HSE06 hybrid DFT predicts that Na2Li2Zn2SeS3 (Cm, monoclinic) has a bulk modulus B_0 of 40 GPa.

In experiments on Ge3SnTe4 (alloy, R3m), the shear modulus is 16.5 GPa (resonant ultrasound spectroscopy at room temperature) and the Young's modulus is 42.9 GPa (resonant ultrasound spectroscopy at room temperature). MACE-MPA-0 (machine-learned potential) gives Ge3SnTe4 (R-3m) a Voigt–Reuss–Hill shear modulus of 27.96 GPa, a Young's modulus E in the Hill approximation of 69.55 GPa, an elastic stiffness coefficient c11 of 80.75 GPa, an elastic stiffness coefficient c12 of 18.58 GPa, an elastic stiffness coefficient c13 of 35.26 GPa and an elastic stiffness coefficient c33 of 67.56 GPa.

Measurements on unstrained SiC (4H, P63mc) find a band gap of 3.26 eV (300 K). DFT (PBEsol) predicts that SiC (P42/mnm, tetragonal) (-3% uniaxial deformation along [100]) has a calculated band gap E_g of 1.9 eV.

DFT (PBEsol) gives GaTaO4 (C2/m, monoclinic) an atomic volume of 12 Å3/atom.

r2SCAN meta-GGA gives Ca2YMg3 (P4/mmm, tetragonal) an atomic volume of 30 Å3/atom.

rVV10 gives VZr2Se2S4 (C2/m) a net magnetization of 0.1 μ_B/atom.

DFT (PBEsol) gives TiPtSi (P63mc, hexagonal) (cell parameters taken from TiCoSi) an electrical resistivity at 300 K of 29 μΩ cm.

r2SCAN meta-GGA gives In3Al3Sb5As (P3m1) an atomic volume of 31 Å3/atom.

mBEEF predicts that Co4CuAgAl2 (Cmmm) (+4.5% biaxial strain in the (001) plane, other dimensions held) has an average DOS within approximately ±0.2 eV of the Fermi level of 0.427 states/eV per atom, a spin polarization ratio near the Fermi energy of -16.35 % and a max. atomic spin moment m_s of 1.653 μ_B.

DFT (PBEsol) predicts that VCr3B2 (Fmm2, orthorhombic) (remark: without LO-TO splitting) has a highest phonon wavenumber at q = 0 (without LO–TO splitting) of 682 1/cm.

r2SCAN meta-GGA predicts that WPdPt (Cmcm, orthorhombic) ((100)-plane biaxial strain: +2.4%) has a lowest zone-centre optic mode frequency (negative when imaginary) of 73.92 1/cm.

sX-LDA gives kotulskite (PdTe) (P63/mmc) an average DOS within approximately ±0.2 eV of the Fermi level of 0.411 states/eV per atom and a ⟨v_F⟩ of 7.107 10⁵ m/s.